Computed values

* rhombohedral Mg$_{3}$Zn$_{2}$S$_{3}$Se$_{2}$ [No. 160]: PBEsol volume 22.5 Å³ per atom
* hexagonal cadmium sulfide (CdS) [No. 186], using the CdSe cell parameters: PBE (remark: without LO-TO splitting) highest zone-center phonon 233 cm⁻¹; vs measured: CdS (F-43m): highest zone-centre phonon = 246 cm⁻¹ (film, 4.1 nm, 100 K, in situ resonant Raman)
* trigonal tantalum molybdenum nitride (TaMoN$_{2}$) [No. 164]: PBE formation energy -0.68 eV per atom
* cubic BaTiO3 [Pm-3m], -4.5% biaxial strain in the (110) plane, other dimensions held: PBEsol hole mass (harmonic mean over directions) 0.550 m_e, energy relative to the unstrained cell 80.97 meV/atom, mean in-plane stress, positive in tension -25.41 GPa
* trigonal Cr-Mn-Bi compound CrMnBi$_{2}$ [No. 164], using the CrMnSb$_{2}$ cell parameters: PBE density of states within about 0.2 eV of the Fermi level 0.574 states/eV per atom, mean Fermi velocity 4.636 10⁵ m/s, spin polarisation near the Fermi level 16.21 %, largest spin moment on one atom 3.044 μB
* CsYHgSe3 [Cmcm], -1% biaxial strain in the (001) plane: r2SCAN hole mass (harmonic mean over directions) 0.487 m_e, energy relative to the unstrained cell 1.297 meV/atom, mean in-plane stress, positive in tension -0.607 GPa
* hexagonal yttrium gallium aluminum oxide (Y$_{2}$GaAlO$_{6}$) [No. 187]: HSEsol theoretical smallest direct gap 4.937 eV
* monoclinic GeSi$_{5}$C$_{5}$Sn [No. 6], (001)-plane biaxial strain: +1%: PBEsol longest distance from Ge to its first shell of neighbours 2.476 Å, strain normal to the (001) plane -0.479 %
* CdI2-type MgBr$_{2}$, (0001)-plane biaxial strain: +0.5%: PBE+D3(BJ) static dielectric constant 6.3
* trigonal magnesium zinc oxide (MgZnO$_{2}$) [No. 156]: vdW-DF-cx volume 12.1 Å³ per atom
* SnSiO4 [C2/m], +2% biaxial strain in the (100) plane: PBEsol electron effective mass 0.56 electron masses
* HfSSe [P2/m], -3% biaxial strain in the (100) plane: B3LYP theoretical smallest direct gap 1.467 eV
* FeSi-type RuGe: SCAN volume 14.1 Å³ per atom
* RbLi2CaSe4 [I4mm], on the lattice of RbLi2BaSe4: LDA (remark: doubtful) density of states within about 0.2 eV of the Fermi level 0.241 states/eV per atom
* monoclinic sodium scandium zinc arsenide (NaScZn$_{4}$As$_{4}$) [No. 10]: r2SCAN (remark: without LO-TO splitting) highest zone-center phonon 231 cm⁻¹
* tetragonal hafnium titanium vanadium oxide (HfTi$_{2}$VO$_{8}$) [No. 115]: PBEsol volume 11.7 Å³ per atom
* cubic double perovskite Pb$_{2}$ScNbO$_{6}$: PBE volume 13.8 Å³ per atom
* MgGeFe4O8 [F-43m], spins ferromagnetic: PBEsol magnetic moment 1.29 μB per atom
* trigonal titanium niobium aluminum carbide (Ti$_{3}$Nb$_{3}$Al$_{2}$C$_{4}$) [No. 164], (0001)-plane biaxial strain: +2%: rSCAN theoretical band gap 0.00 eV
* Mg2Zn3STe4 [Cm]: PBE density 4.491 g/cm³, mean distance to the nearest neighbour 2.581 Å, lattice constant a 14.37 Å, lattice constant b 4.360 Å, lattice constant c 10.64 Å, β of the conventional cell 119.1 °
* tetragonal cadmium tin oxide (CdSnO$_{2}$) [No. 99]: PBE+D3(BJ) formation energy -1.02 eV per atom
* GeInSbTe$_{4}$, free-standing 2D crystal: PBEsol (remark: doubtful) electron affinity 4.86 eV
* trigonal indium aluminum nitride (In$_{2}$AlN$_{3}$) [No. 156], (10$\bar{1}$0)-plane biaxial strain: +1%: HSE06@PBE theoretical band gap 1.03 eV
* CoNiSi4 [P4/mmm], -4.5% biaxial strain in the (001) plane, other dimensions held: GFN1-xTB (tight binding) lowest optical phonon at the zone centre (negative if imaginary) 94.43 cm⁻¹
* tetragonal sodium lanthanum zirconium oxide (NaLaZr$_{2}$O$_{6}$) [No. 123], P = 4 GPa: revPBE theoretical smallest direct gap 3.405 eV
* rhombohedral nickel zinc titanium oxide (NiZnTi$_{2}$O$_{6}$) [No. 146]: rigid-ion Morse (force field) volume 10.4 Å³ per atom
* V2O5 [P-1]: r2SCAN+D3(BJ)-ATM formation energy -2.43 eV per atom; vs measured: V2O5 (Pmmn): formation enthalpy = -2.2952 eV/atom (298 K)
* rhombohedral manganese iridium germanide (Mn$_{6}$IrGe$_{4}$) [No. 166]: PBE volume 13.7 Å³ per atom
* CsCl-type PbSe: LAK density of states within about 0.2 eV of the Fermi level 0.196 states/eV per atom, mean Fermi velocity 4.151 10⁵ m/s
* cubic Hf-Ru compound HfRu$_{3}$ [No. 221]: LDA density of states within about 0.2 eV of the Fermi level 1.173 states/eV per atom, mean Fermi velocity 4.350 10⁵ m/s, largest spin moment on one atom 0.000 μB
* ZrS2 [Pca21]: r2SCAN hole mass (harmonic mean over directions) 0.436 m_e
* high quartz (SiO$_{2}$): GLLB-SC (remark: doubtful) hole mass (harmonic mean over directions) 5.817 m_e